Formula; Symmetry; Case; Functional; Remark; Result; experiment
Hf₂ZrC₃ (10-10) surface; No. 164; t_film = 5.7 Å; optB88-vdW; -; work function 4.31 eV; -
rhombohedral BiAlO₃; -; -; PBE; -; calculated band gap 2.89 eV; -
ScLuAl2O6; P-3m1; F substituting for O (site 1 of 3), 1 in 18; r2SCAN+rVV10; -; substitution energy 1.89 eV; -
potassium hexachloromolybdate(IV); No. 225; (111) facet, t_film = 22.5 Å; revPBE; -; work function 5.02 eV; -
rutile HfO2; P42/mnm; -; PBEsol; -; volume 12.5 Å³ per atom; HfO2 (P21/c): volume 11.53 Å³/atom (diffraction)
Na4SnS4; P-421c; (001) surface, 3.5 Å film; PBE; -; calculated smallest direct gap 2.317 eV; -
rubidium graphite; No. 191; -; MACE-MPA-0 (machine-learned potential); -; volume 13.8 Å³ per atom; -
orthorhombic indium orthovanadate; -; -; PET-OMAD-S (machine-learned potential); -; volume 13.6 Å³ per atom; volume 13.53 Å³/atom (diffraction)
ordered Sn₀.₃₇₅Si₀.₆₂₅; No. 1; Sb_Si defect (site 4 of 5), site fraction 1/20; PBEsol; -; substitution energy 0.27 eV; -
ordered Ga₀.₅Al₀.₅Te; No. 156; nanosheet, 3-layer slab; PBE+D3(BJ); -; cleavage energy 0.30 J/m²; -
ZnSnPAs; No. 9; -; HSE03; -; calculated smallest direct gap 0.810 eV; -
MnAu₂ (001) surface; No. 139; t_film = 4.3 Å; PBEsol; -; work function 4.86 eV; -
L12 LaPb3; Pm-3m; -; revPBE; -; density of states within about 0.2 eV of the Fermi level 0.693 states/eV per atom; -
RuCuAl₄ (101) surface; No. 123; t_film = 13.4 Å; PBEsol; doubtful; density of states within about 0.2 eV of the Fermi level 0.426 states/eV per atom; -
w-boron nitride (11-20) surface; -; t_film = 8.9 Å; LDA; -; ionization potential 6.94 eV; -
thallium arsenic selenide; No. 160; -; PBEsol; -; energy of formation -0.25 eV per atom; -
RuIr; P4/mmm; -; PBE; -; volume 14.1 Å³ per atom; -
defect chalcopyrite ZnGa2S4; I-4; Pb substituting for Ga (site 1 of 2), 1 in 10; PBE; -; "net spin moment of the cell 1 μB; largest spin moment on one atom 0.125 μB"; -
RbKS₃ (100) surface; No. 36; t_film = 11.0 Å; r²SCAN; -; ionization potential 4.79 eV; -
Cd2Zn3SeTe4; Cm; neutral Zn-on-Te antisite (site 4 of 4), 30-atom cell, from the pure elements; PBEsol; doubtful; defect formation energy 3.48 eV; -
orthorhombic copper(II) telluride; -; V_Cu[0] defect, supercell size: 32 atoms; LDA; -; density of states within about 0.4 eV of the Fermi level 0.434 states/eV per atom; -
rutile-type silicon dioxide (110) surface; -; t_film = 6.0 Å; PBE; -; surface energy 0.78 J/m²; SiO2 (phase not stated): mean surface energy 0.287 J/m²
calcium subnitride; No. 166; C_N defect, 25% C substitution; r²SCAN; -; "lattice constant a 3.676 Å; lattice constant c 19.49 Å; mean distance from the doped site to its 6 nearest neighbours 2.482 Å; change in volume per atom 5.163 %"; -
ordered InP₀.₈Sb₀.₂; No. 160; -; PET-OMAD-S+D3(BJ) (machine-learned potential); -; "shear modulus (Hill average) 19.80 GPa; Young's modulus (Hill average) 53.75 GPa; elastic constant C11 97.91 GPa; elastic constant C12 47.77 GPa; elastic constant C13 39.86 GPa; elastic constant C33 115.1 GPa"; -